Calculated properties

Calculations on monoclinic Cd₃AsCl₂Br (space group #6) with MACE-MPA-0 (machine-learned potential) yield a ΔEf of -0.78 eV per atom.

Calculations on orthorhombic Sr₂LiAgIn₄Pb₂ (space group #38) with PET-OMat-S (machine-learned potential) yield a Hill-averaged shear modulus GH of 15.19 GPa, a modulus of elasticity (Hill average) of 39.58 GPa, a Poisson's ratio (Voigt–Reuss–Hill average) of 0.303, a polycrystalline P-wave velocity of 2.814 km s⁻¹, a speed of sound (shear waves, polycrystal) of 1.497 km s⁻¹ and a θD from the mean sound velocity of 163.0 K.

With PET-OMat-S (machine-learned potential), we obtain for tetragonal VAg₅Zn₄ (space group #123) an elastic constant C44 of 51.27 GPa, a Poisson's ratio (Voigt–Reuss–Hill average) of 0.363, a polycrystalline P-wave velocity of 3.689 km s⁻¹, a speed of sound (shear waves, polycrystal) of 1.713 km s⁻¹ and a θD from the mean sound velocity of 226.9 K.

With r²SCAN+D3(BJ), we obtain for Ga2SSeTe (space group Pm) (remark: doubtful) a CBM effective mass of 0.36 m_e.

With DFT-r2SCAN, we obtain for tetragonal MgRuO₄ (space group #141) an average volume per atom of 12.2 Å3/atom.

With DFT-PBEsol, we obtain for tetragonal Y₂Co₃RuGe₄ (space group #115) a lowest Γ-point phonon frequency excluding acoustic modes (imaginary reported as negative) of 86.59 1/cm.

Calculations on Ti3Pd2PtGe2Si (space group Amm2) (+2% uniaxial strain along [001]) with DFT-r2SCAN yield a largest Pd–ligand distance in the first coordination shell of 2.511 angstrom and a mean transverse normal strain of -0.689 %.

Calculations on rhombohedral Ca₃In₄O₉ (space group #155) with SevenNet-l3i5 (machine-learned potential) yield an elastic constant C44 of 20.86 GPa, a Poisson's ratio (Voigt–Reuss–Hill average) of 0.357, a polycrystalline P-wave velocity of 5.742 km s⁻¹, a speed of sound (shear waves, polycrystal) of 2.708 km s⁻¹ and a θD from the mean sound velocity of 373.8 K.

With PET-MAD-S 1.6 (machine-learned potential), we obtain for tetragonal InBi (indium monobismuthide) (space group #129) (remark: doubtful: it relaxed to a cell whose proportions differ from the given one's by over 8%) an average volume per atom of 31.8 Å3/atom. In experiments on it, the volume is 29.88 Å³/atom (diffraction).

With BLYP, we obtain for hexagonal Zr₃MnAl₃Si₂ (space group #189) an average volume per atom of 17.4 Å3/atom.

With DFT-r2SCAN, we obtain for rhombohedral Sn₃ZnSe₄ (space group #166) a density of states N(E) averaged over approximately EF ± 0.2 eV of 0.069 states/eV per atom.

Calculations on monoclinic K₃NaAu₂As₂ (space group #6) (4 GPa) with DFT-r2SCAN yield an average volume per atom of 24.8 Å3/atom.

With rev-vdW-DF2, we obtain for hexagonal ordered W₀.₂₅Mo₀.₇₅Se₂ (space group #187) ((0001)-plane biaxial strain: -1%) a hole eff. mass (directional harmonic avg.) of 1.118 m_e, a strain energy Es of 2.954 meV/atom and an average in-plane normal stress (+ tensile, − compressive) of -2.233 GPa.

With DFT-PBEsol, we obtain for hexagonal Y₃CoGaS₇ (space group #173) (moments aligned ferromagnetically) (remark: doubtful) an average volume per atom of 19.3 Å3/atom.

With DFT-HSE06, we obtain for rhombohedral Ca₄CdSn₂ (space group #166) a computed electronic band gap of 0.00 eV.

Calculations on monoclinic NbAs₂ (niobium diarsenide) (space group #12) ((001)-plane biaxial strain: +1.2%) with DFT-PBEsol yield an average volume per atom of 18.0 Å3/atom. Experiment gives unstrained NbAs2 (C2/m) a volume of 18.01 Å³/atom (295 K, diffraction).

Calculations on trigonal CsCrSO₆ (space group #149) with DFT-r2SCAN yield a net magnetic moment μ of 0.11 Bohr magnetons per atom.

With BEEF-vdW, we obtain for monoclinic BaSrCa₂Zn₄Si₄ (space group #12) (remark: doubtful) a density of states N(E) averaged over approximately EF ± 0.4 eV of 0.252 states/eV per atom.

Calculations on SrFeAlSe4 (space group P4/nbm) (at 3 GPa) with rSCAN yield an average volume per atom of 25.0 Å3/atom.

With rev-vdW-DF2, we obtain for SrPbHf2O6 (space group P4/mmm) a computed min. direct gap of 3.296 eV.

Calculations on hexagonal Mg₂CdBN₃ (space group #194) with B1WC yield a computed electronic band gap of 0.79 eV.

Calculations on cubic Ag₃SeH (space group #221) with DFT-r2SCAN yield a ΔEf of 0.10 eV per atom.

With optB88-vdW, we obtain for graphite (carbon) (space group #194) a computed electronic band gap of 0.00 eV. When it is measured, the band gap is 0.0 eV (graphite, 0 K).

With r²SCAN-L, we obtain for RePt5 (space group P-62m) a computed electronic band gap of 0.00 eV.

With PET-OMat-S (machine-learned potential), we obtain for CrWCo10 (space group Cm) a ΔEf of 0.05 eV per atom.

With DFT-r2SCAN, we obtain for tetragonal FeTl₃ (space group #136) a net magnetic moment μ of 0.66 Bohr magnetons per atom.

With DFT-HSE06, we obtain for cristobalite-type germanium oxide (space group #92) (ε_[100] = +2%, uniaxial) a c-axis lattice parameter of 7.189 angstrom, a crystal density of 3.649 g/cm³, an avg. NN distance rNN of 1.735 angstrom, a shortest bond length from Ge to its first coordination sphere of 1.735 angstrom, a largest Ge–ligand distance in the first coordination shell of 1.739 angstrom and a mean transverse normal strain of -0.180 %. In experiments on unstrained GeO2 (rutile structure, P42/mnm), the density is 6.279 g/cm³ (298 K). In experiments on unstrained GeO2 (α-cristobalite type, P41212), a = 4.99, c = 7.06 Å.

Calculations on Be2GeSiBi4 (space group I-4) with DFT-HSE06 (remark: doubtful) yield a computed electronic band gap of 0.22 eV.

With DFT-r2SCAN, we obtain for In2Al2PAs3 (space group Cmmm) an a of 7.765 angstrom, a length of lattice vector b of 10.85 angstrom, a c-axis lattice parameter of 3.846 angstrom, a crystal density of 5.526 g/cm³ and an avg. NN distance rNN of 2.696 angstrom.

Calculations on C8H6N2O2S4 (space group P-1) (at 1.5 GPa) with HSE06+D3 yield a computed min. direct gap of 1.825 eV and a hole eff. mass (directional harmonic avg.) of 0.668 m_e.

With DFT (LDA), we obtain for NbRu2Li (space group Fm-3m) (on the lattice of NbRu2Zn) a density of states N(E) averaged over approximately EF ± 0.2 eV of 0.855 states/eV per atom and an average electron speed at the Fermi level of 3.709 10⁵ m/s.

With DFT (LDA), we obtain for hexagonal Ba₂NiCuAs₂ (space group #187) a density of states N(E) averaged over approximately EF ± 0.2 eV of 0.521 states/eV per atom.